Computed values

Hf2N2Se (space group P6_3/mmc, No. 194), +0.75% (0001) biaxial strain; DFT (PBEsol); lowest optical phonon at the zone centre (negative if imaginary): 52.97 cm⁻¹
TaSn2S2Se4 (space group P3m1, No. 156); r²SCAN+rVV10; lowest optical phonon at the zone centre (negative if imaginary): 19.03 cm⁻¹
CaCu2SiO4 (space group I-42m, No. 121); r2SCAN meta-GGA; lowest optical phonon at the zone centre (negative if imaginary): -52.84 cm⁻¹
Ga2AlAsSb2 (space group I-4m2, No. 119), -1% strain applied along the [110] axis; DFT (PBEsol); lowest optical phonon at the zone centre (negative if imaginary): 54.19 cm⁻¹
C15 TaV2, -1.6% (111) biaxial strain; HSE06 hybrid DFT; lowest optical phonon at the zone centre (negative if imaginary): 135.5 cm⁻¹
Ba2SrCaS4 (space group P2/m, No. 10), +1.5% strain applied along the [100] axis; DFT (PBEsol); lowest optical phonon at the zone centre (negative if imaginary): 68.39 cm⁻¹
sodium metaborate (space group Cmc2_1, No. 36); DFT (PBEsol); lowest optical phonon at the zone centre (negative if imaginary): 58.41 cm⁻¹
2H-molybdenum(IV) telluride; rev-vdW-DF2; lowest optical phonon at the zone centre (negative if imaginary): 24.76 cm⁻¹; mean lattice thermal conductivity at 300 K: 15.68 W/(m K); lattice thermal conductivity across the c axis at 300 K: 22.32 W/(m K); lattice thermal conductivity along the c axis at 300 K: 2.413 W/(m K); mean lattice thermal conductivity at 300 K with a single isotope of each element: 16.66 W/(m K) [measured: thermal conductivity 2.5 W/(m K) (single crystal, along c, 300 K, TDTR), thermal conductivity 19 W/(m K) (single crystal, in the basal plane, 300 K, beam-offset TDTR)]
CrB-type yttrium monosilicide (space group Cmcm, No. 63); vdW-DF3-opt2; lowest optical phonon at the zone centre (negative if imaginary): 146.6 cm⁻¹
HfTi2 (space group P6/mmm, No. 191), lattice fixed to that of HfZr2; HISS; lowest optical phonon at the zone centre (negative if imaginary): -44.50 cm⁻¹
A15 Ta3Au (space group Pm-3n, No. 223), -1% (001) biaxial strain; EAM (force field); lowest optical phonon at the zone centre (negative if imaginary): 63.21 cm⁻¹
Ba4PbTe5 (space group I4/mmm, No. 139); DFT (PBEsol); lowest optical phonon at the zone centre (negative if imaginary): -52.22 cm⁻¹; mean electronic relative permittivity: 8.617; long-wavelength refractive index (mean over directions): 2.935